Crystal & Symmetry & System & Theory & Atomic volume [Å^3/atom] & experiment \\
\hline
trigonal RhCaO$_6$Cl & P312, trigonal & - & r²SCAN & 12 & - \\
orthorhombic PbSnSeTe & Pmm2, orthorhombic & - & optB88-vdW & 34 & - \\
tetragonal Ti$_2$Ge & I4/mmm, tetragonal & - & rVV10 & 16 & - \\
monoclinic SnAu$_2$MgSSe$_3$ & Cm, monoclinic & - & PET-OMat-S (machine-learned potential) & 27 & - \\
hexagonal PtIrMg$_4$Si$_2$ & P-6m2, hexagonal & - & SCAN+rVV10 & 16 & - \\
wurtzite GaN & P63mc & - & HISS & 11 & volume 11.52 Å³/atom (diffraction) \\
tetragonal PtMo$_2$W & P4/mmm, tetragonal & - & PET-OMAD-S (machine-learned potential) & 15 & - \\
YScIn2N4 & I4/mmm & at 4 GPa & LDA & 12 & - \\
Sn2GeSi2 & R-3m & - & GFN1-xTB (tight binding) & 26 & - \\
tetragonal SnCuPd$_2$ & I4/mmm, tetragonal & under biaxial strain of -3% in the (010) plane & r²SCAN & 15 & - \\
orthorhombic AlWNb & Cmcm, orthorhombic & - & r²SCAN & 16 & - \\
AlSnTe3 & P-31m & - & optPBE-vdW & 34 & - \\
Al2O3 & P63/mmc & at 8 GPa & PBEsol & 9 & Al2O3 (R-3c) at ambient pressure: volume 8.47 Å³/atom (diffraction) \\
8H-zinc sulfide & - & under biaxial strain of -2.4% in the (10-10) plane & r²SCAN & 19 & unstrained ZnS (8-layer polytype, P63mc): volume 19.71 Å³/atom (diffraction) \\
monoclinic CuNb & P2/m, monoclinic & - & LDA & 14 & - \\
TiRu2Si & Fm-3m & - & LDA & 13 & - \\